DFT results

beta-AlLi, at 10 GPa
functional: DFT-PBEsol
remark: doubtful
Drude plasma energy (mean over directions): 2.892 eV

CdV3N [Pm-3m], on the lattice of Ni3CdN
functional: DFT-PBEsol
Drude plasma energy (mean over directions): 3.895 eV
resistivity times mean free path, ρλ (mean over directions): 8.019 10⁻¹⁶ Ω m²
Poisson's ratio (Hill average): 0.366
longitudinal speed of sound in a polycrystal: 7.709 km/s
transverse speed of sound in a polycrystal: 3.542 km/s
elastic Debye temperature: 535.2 K

hexagonal TiB2
functional: DFT-r2SCAN
remark: doubtful
Drude plasma energy (mean over directions): 3.653 eV
Drude plasma energy (in the basal plane): 3.729 eV
Drude plasma energy (along c): 3.496 eV

CsCl-type RhY
functional: DFT-r2SCAN
remark: doubtful
Drude plasma energy (mean over directions): 4.584 eV

rock-salt ScSb
functional: DFT-r2SCAN
Drude plasma energy (mean over directions): 2.627 eV
resistivity times mean free path, ρλ (mean over directions): 49.95 10⁻¹⁶ Ω m²
Poisson's ratio (Hill average): 0.255
longitudinal speed of sound in a polycrystal: 4.807 km/s
transverse speed of sound in a polycrystal: 2.756 km/s
elastic Debye temperature: 309.9 K

CsCl-type RuSi [Pm-3m]
functional: PW91
Drude plasma energy (mean over directions): 5.753 eV
resistivity times mean free path, ρλ (mean over directions): 16.37 10⁻¹⁶ Ω m²

ZnIn2 [Fm-3m]
functional: DFT-r2SCAN
Drude plasma energy (mean over directions): 8.526 eV
resistivity times mean free path, ρλ (mean over directions): 9.500 10⁻¹⁶ Ω m²
Poisson's ratio (Hill average): 0.363
longitudinal speed of sound in a polycrystal: 3.158 km/s
transverse speed of sound in a polycrystal: 1.463 km/s
elastic Debye temperature: 171.7 K

D022 Al3Ti [I4/mmm]
functional: DFT-PBEsol
remark: doubtful
Drude plasma energy (mean over directions): 4.245 eV
Drude plasma energy (in the basal plane): 4.371 eV
Drude plasma energy (along c): 3.980 eV
resistivity times mean free path, ρλ (along c): 15.16 10⁻¹⁶ Ω m²

TiSb2 [I4/mcm], +1.5% biaxial strain in the (001) plane
functional: DFT-PBEsol
Drude plasma energy (mean over directions): 1.642 eV
Drude plasma energy (in the basal plane): 1.512 eV
Drude plasma energy (along c): 1.875 eV
resistivity times mean free path, ρλ (mean over directions): 66.11 10⁻¹⁶ Ω m²
resistivity times mean free path, ρλ (in the basal plane): 82.88 10⁻¹⁶ Ω m²
resistivity times mean free path, ρλ (along c): 47.06 10⁻¹⁶ Ω m²

rock-salt YAs
functional: DFT-PBEsol
Drude plasma energy (mean over directions): 2.542 eV
resistivity times mean free path, ρλ (mean over directions): 55.45 10⁻¹⁶ Ω m²
Poisson's ratio (Hill average): 0.232
longitudinal speed of sound in a polycrystal: 5.203 km/s
transverse speed of sound in a polycrystal: 3.075 km/s
elastic Debye temperature: 352.8 K

BaSi4 [I4/mmm]
functional: DFT-PBEsol
Drude plasma energy (mean over directions): 6.697 eV
Drude plasma energy (in the basal plane): 7.470 eV
Drude plasma energy (along c): 4.788 eV
resistivity times mean free path, ρλ (mean over directions): 10.57 10⁻¹⁶ Ω m²
resistivity times mean free path, ρλ (in the basal plane): 9.012 10⁻¹⁶ Ω m²
resistivity times mean free path, ρλ (along c): 16.14 10⁻¹⁶ Ω m²

AlTa3C [Pm-3m]
functional: DFT-PBEsol
Drude plasma energy (mean over directions): 4.090 eV
resistivity times mean free path, ρλ (mean over directions): 8.679 10⁻¹⁶ Ω m²
Poisson's ratio (Hill average): 0.462
longitudinal speed of sound in a polycrystal: 4.397 km/s
transverse speed of sound in a polycrystal: 1.164 km/s
elastic Debye temperature: 159.1 K

fcc Ca [Fm-3m], +2% biaxial strain in the (111) plane
functional: DFT-PBEsol
remark: doubtful
Drude plasma energy (mean over directions): 3.954 eV
Drude plasma energy (in the basal plane): 4.088 eV

cubic Laves phase Pt2La
functional: DFT-PBEsol
Drude plasma energy (mean over directions): 3.022 eV
resistivity times mean free path, ρλ (mean over directions): 24.62 10⁻¹⁶ Ω m²
Poisson's ratio (Hill average): 0.309
longitudinal speed of sound in a polycrystal: 4.157 km/s
transverse speed of sound in a polycrystal: 2.187 km/s
elastic Debye temperature: 271.1 K
measured: Debye temperature = 236 K

Re [Fm-3m]
functional: DFT-PBEsol
Drude plasma energy (mean over directions): 9.691 eV
resistivity times mean free path, ρλ (mean over directions): 4.422 10⁻¹⁶ Ω m²
Poisson's ratio (Hill average): 0.281
longitudinal speed of sound in a polycrystal: 5.567 km/s
transverse speed of sound in a polycrystal: 3.071 km/s
elastic Debye temperature: 416.9 K
measured: Re (P63/mmc): Poisson's ratio = 0.26 (polycrystal, 298 K), longitudinal speed of sound = 5.33 km/s (ultrasonic), transverse speed of sound = 2.89 km/s (polycrystal), Debye temperature = 429 K (0 K)

rock-salt ScAs [Fm-3m]
functional: DFT-PBEsol
Drude plasma energy (mean over directions): 3.126 eV
resistivity times mean free path, ρλ (mean over directions): 37.44 10⁻¹⁶ Ω m²
Poisson's ratio (Hill average): 0.242
longitudinal speed of sound in a polycrystal: 5.826 km/s
transverse speed of sound in a polycrystal: 3.400 km/s
elastic Debye temperature: 415.0 K

gray antimony (Sb), +2% biaxial strain in the (0001) plane
functional: DFT-PBEsol
remark: doubtful
Drude plasma energy (mean over directions): 2.896 eV
Drude plasma energy (in the basal plane): 3.227 eV
resistivity times mean free path, ρλ (mean over directions): 58.86 10⁻¹⁶ Ω m²
resistivity times mean free path, ρλ (in the basal plane): 50.19 10⁻¹⁶ Ω m²
resistivity times mean free path, ρλ (along c): 89.93 10⁻¹⁶ Ω m²